Computed values

| crystal | space group | system | functional | remark | result | experiment |
|---|---|---|---|---|---|---|
| stishovite (SiO2) | P42/mnm | - | PBEsol | doubtful | ΔE relative to P3221 59.10 meV atom⁻¹ | - |
| Tl2ZnBr4 | #4 | - | PET-OMat-S (machine-learned potential) | - | bulk modulus B 8 GPa | - |
| AgAuCuIn | P3m1 | - | PBE | - | calculated energy band gap 0.00 eV | - |
| Ga2SeS | #187 | -2.4% strain applied along the [1-100] axis | PBE+D3(BJ) | - | avg. transverse strain ε_T 0.577 % | - |
| cubic PbF2 | - | ε_biax = -3% in the (111) plane | GW (G0W0 from PBE) | - | calculated minimum direct band gap 6.544 eV | unstrained PbF2 (Fm-3m): band gap = 5.84 eV (298 K, reflectance) |
| NbWB2 | Amm2 | - | LDA | - | a-axis length 3.092 Å; unit-cell edge length b 3.196 Å; cell parameter along the c axis 8.510 Å; crystal density 11.78 g/cm³; avg. NN distance r_NN 2.094 Å | - |
| InGa2N3 | #8 | - | HSE06@PBE | - | calculated minimum direct band gap 1.847 eV | - |
| GeGa2Te4 | #119 | - | PET-OMat-S (machine-learned potential) | without LO-TO splitting | highest phonon wavenumber at q = 0 (without LO–TO splitting) 196 cm⁻¹ | - |
| Fe4Co3Pt | #123 | - | LAK | - | net magnetic moment μ 2.23 μB/atom | - |
| rutile MgF2 | P42/mnm | at 10 GPa | LDA | - | calculated minimum direct band gap 7.284 eV | MgF2 (P42/mnm) at ambient pressure: band gap = 12.2 eV |
| WV3O8 | #47 | - | PET-OMat-S (machine-learned potential) | doubtful: it relaxed to a cell whose proportions differ from the given one's by over 8% | average volume per atom 10.9 A^3/atom | - |
| Cu2Ru2AsSb | P4mm | - | PET-OMat-S (machine-learned potential) | - | minimum optical phonon frequency ω_min at the Γ point (imaginary modes negative) 92.07 cm⁻¹ | - |
| NaCuSnN2 | #115 | - | PBEsol | - | average volume per atom 15.5 A^3/atom | - |
| Mg3ZnSn2O8 | #166 | - | rigid-ion Morse (force field) | - | stiffness matrix element C44 43.80 GPa; ν_H 0.353; polycrystalline longitudinal elastic wave velocity v_l 6.452 km s⁻¹; v_t (polycrystal) 3.079 km s⁻¹; Θ_D (elastic) 456.6 K | - |
| In2GaSe3 | #71 | - | PBEsol | - | D(E) averaged from about 0.2 eV below to about 0.2 eV above E_F 0.352 states/eV per atom | - |
| KBiGe2O6 | I-42m | on the lattice of KBiHf2O6 | HSEsol | - | calculated minimum direct band gap 1.106 eV | - |